{"formula": "AgCu3O2", "sg": "R-3m", "xc": "r²SCAN+rVV10", "lowest zone-centre optic mode frequency (negative when imaginary) [1/cm]": 81.16}
{"formula": "Co", "sg": "Fm-3m", "observed": "volume = 11.13 Å³/atom (291 K, diffraction)", "xc": "GGA-PBEsol", "V/N [A^3/atom]": 10}
{"formula": "Si₂CGe", "sg": "Cm", "case": "[100] axis strained uniaxially by +3%", "xc": "LDA", "electronic density of states near the Fermi level (within about 0.4 eV) [states/eV per atom]": 0.197}
{"formula": "cubic barium chloride", "observed": "volume = 32.95 Å³/atom (diffraction)", "xc": "PET-OMAD-S (machine-learned potential)", "V/N [A^3/atom]": 32}
{"formula": "Zr2GeSiO8", "sg": "I-4", "xc": "r²SCAN", "remark": "doubtful: it includes the strain energy of another functional's geometry", "E_form [eV/atom]": -3.1}
{"formula": "SnSi₅", "sg": "Imm2", "xc": "PET-OMAD-S (machine-learned potential)", "E_form [eV/atom]": 0.1}
{"formula": "niobium phosphide", "sg": "F4̄3m", "xc": "GGA-PBEsol", "V/N [A^3/atom]": 21}
{"formula": "Ge₃Si₃N₈", "sg": "Pm", "case": "[001] axis strained uniaxially by +1%", "xc": "MACE-MPA-0 (machine-learned potential)", "strain energy Es [meV per atom]": 0.884, "uniaxial tensile stress (negative in compression) [GPa]": 2.443}